First-principles data

Formula, Space group, System, Method, Remark, Computed least direct gap [eV], experimental value
Zn2Te3O8, C2/c, -, r2SCAN+D4, -, 3.84, -
rock-salt CaSe, -, -, PBEsol, -, 2.85, "smallest direct gap 4.9 eV (NaCl type, single crystal, 2 K, direct gap at X point)"
lakargiite (CaZrO3), -, -, optB88-vdW, -, 4.06, -
CsYHgSe3, Cmcm, at the r2SCAN+rVV10 geometry, an optimally tuned hybrid with spin-orbit coupling, -, 2.73, "optical gap 2.54 eV (orthorhombic, single crystal, (001) face)"
fluorite CdF2, -, -, B3LYP, -, 5.84, smallest direct gap 8.7 eV
CsSmGeSe4, P212121, -, r2SCAN+rVV10, 4f levels left out, 2.10, band gap 2.2 eV
ilmenite FeTiO3, R-3, -, r2SCAN+D4, -, 0.19, -
CsCl-type TlBr, -, -, PBE0, -, 3.29, smallest direct gap 3.05 eV (optical)
antifluorite Mg2Ge, Fm-3m, on the r2SCAN structure, CAM-B3LYP, -, 4.09, "smallest direct gap 1.6 eV (fluorite, Γ15 to Γ1 transition, from optical spectra)"
alpha-BeCl2, Ibam, -, vdW-DF3-opt2, -, 6.46, -
zircon-type YAsO4, -, r2SCAN-optimized structure, QSGW, -, 8.56, -
SnP2S6, R3, at the r2SCAN+rVV10 geometry, an optimally tuned hybrid with spin-orbit coupling, -, 2.72, -